Calculated properties

crystal	symmetry	system	method	remark	result	experiment
Pb2Sn2TeSSe2	P4/mmm	-	r²SCAN+rVV10	-	atomic volume 29 A^3/atom	-
Pt2SiGe3	Cm	-	revPBE	doubtful: it includes the strain energy of another functional's geometry	formation energy per atom 0.0 eV atom⁻¹	-
SnGeSi4	P3m1, #156	under uniaxial strain of -0.75% in the [1-100] direction	PBE	-	atomic volume 23 A^3/atom	-
ordered Sn0.75Ge0.25O2	Immm, #71	under uniaxial strain of +0.75% in the [010] direction	rigid-ion Morse (force field)	-	strain energy per atom 0.694 meV per atom; tension-positive uniaxial stress 2.603 GPa	-
InAl2N3	P3m1	-1.5% biaxial strain in the (0001) plane	PBEsol	-	cell parameter a 3.181 angstrom; length of lattice vector c 8.073 angstrom; crystal density 4.949 g/cm³; ⟨dNN⟩ 1.915 angstrom; smallest first-neighbour distance of indium 2.071 angstrom; maximum first-shell bond length around indium 2.165 angstrom	-
CdSnSb2	R3m, #160	-	MACE-MPA-0 (machine-learned potential)	-	atomic volume 36 A^3/atom	-
TlAuNSb	R3m, #160	at a pressure of 3 GPa	PBEsol	-	N(EF) 0.626 states/eV per atom; average band velocity magnitude at EF 7.007 10⁵ m/s	-
TiMoCN	P3m1	-	PET-MAD-S 1.6 (machine-learned potential)	without LO-TO splitting	ω_max(Γ) 686 cm-1	-
rhombohedral BaTiO3	R3m, #160	at a pressure of 5 GPa	PET-OMAD-S (machine-learned potential)	-	atomic volume 12 A^3/atom	BaTiO3 (R3m) at ambient pressure: volume 12.84 Å³/atom (diffraction)
MgCdZnO3	Cm, #8	-	PBE	-	smallest first-neighbour distance of zinc 1.987 angstrom; maximum first-shell bond length around zinc 2.043 angstrom	-
FeSb	P63/mmc, #194	antiferromagnetic order between adjacent (0001) planes	LAK	doubtful: it includes the strain energy of another functional's geometry	relative energy vs. the run started from ferromagnetic order 288.0 meV per Fe atom	-
Sr2HfTiO6	Pmm2	-	PBE	doubtful	mh* (harmonic average over directions) 1.324 mₑ	-
Mg2ZnO3	P-3m1	-3.6% uniaxial strain along [0001], other dimensions held	BLYP	-	strain energy per atom 13.30 meV per atom; tension-positive uniaxial stress -11.56 GPa	-
InCuO	C2/c	at 10 GPa	r2SCAN	-	atomic volume 15 A^3/atom	-
InS	-	2D form, cell parameters taken from InSe	PET-MAD-S 1.6 (machine-learned potential)	without LO-TO splitting	ω_max(Γ) 266 cm-1	-
fcc Ir	Fm-3m	-	PBE	-	bulk modulus 348 GPa	bulk modulus 355 GPa (fcc)
AlBiFe2O6	R3, #146	-	PBEsol	-	net magnetic moment μ 0.0 μB per atom	-
MoSb	P-6m2	-	PBE	-	crystal density 9.052 g/cm³; ⟨dNN⟩ 2.741 angstrom; cell parameter a 3.577 angstrom; length of lattice vector c 3.604 angstrom; avg. NN distance at the Sb site (6 neighbors) 2.741 angstrom	-
OsPAs	Pmn21, #31	-	PBEsol	-	mh* (harmonic average over directions) 1.150 mₑ	-
ordered Ge0.5Sn0.5Se2	-	2D form	r2SCAN	-	calculated direct gap Eg,dir 0.653 eV	-
SrGa2	P6/mmm, #191	-	PW91	-	elastic stiffness c13 16.94 GPa; elastic stiffness c33 60.79 GPa; elastic stiffness c44 24.76 GPa; isotropic Poisson ratio (VRH) 0.194; polycrystalline longitudinal elastic wave velocity vl 4.151 km s⁻¹; transverse wave speed cT in a polycrystalline solid 2.557 km s⁻¹	-
vacancy-ordered double perovskite Rb2WCl6	Fm-3m	-	PET-MAD-S 1.6 (machine-learned potential)	-	atomic volume 27 A^3/atom	volume 27.42 Å³/atom (293 K, diffraction)
SnSSe	P-3m1, #164	-	r²SCAN+rVV10	-	atomic volume 25 A^3/atom	-
Ta2W3C2N3	P3m1, #156	ε_biax = +1% in the (0001) plane, all other strains zero	PBEsol	-	density of states N(E) averaged over approximately EF ± 0.2 eV 0.172 states/eV per atom; strain energy per atom 5.700 meV per atom; mean in-plane normal stress in the tension-positive convention 8.833 GPa	-
Ge3Si7	Cm	-	RPBE	-	average electron effective mass 0.27 mₑ	-
La2Ti2O5Se	P4/mmm, #123	-	MACE-MPA-0 (machine-learned potential)	-	atomic volume 15 A^3/atom	-
Cd3Hg3S3TeSe2	P31m, #157	-	HSE06	-	calculated direct gap Eg,dir 0.605 eV	-
PtCu	Amm2, #38	-	PBEsol	doubtful	atomic volume 14 A^3/atom	-
ordered Ta0.25Nb0.75	Pm-3n, #223	-	PBEsol	without LO-TO splitting	ω_max(Γ) 240 cm-1	-
ordered Hf0.5Zr0.5S2	R-3m, #166	at a pressure of 6 GPa	SevenNet-l3i5 (machine-learned potential)	-	atomic volume 18 A^3/atom	-
Sc2GaN3	Pm, #6	cell parameters taken from In2GaN3	PBEsol	-	⟨dNN⟩ 2.057 angstrom; avg. NN distance at the Sc site (4 neighbors) 2.117 angstrom	-
ordered Ga0.75Al0.25N	Pm, #6	ε_biax = -2.25% in the (001) plane, all other strains zero	HSE06@PBE	-	calculated direct gap Eg,dir 3.816 eV	Ga0.75Al0.25N (alloy, P63mc): band gap 3.95 eV (film, 106 nm, 300 K, spectroscopic ellipsometry)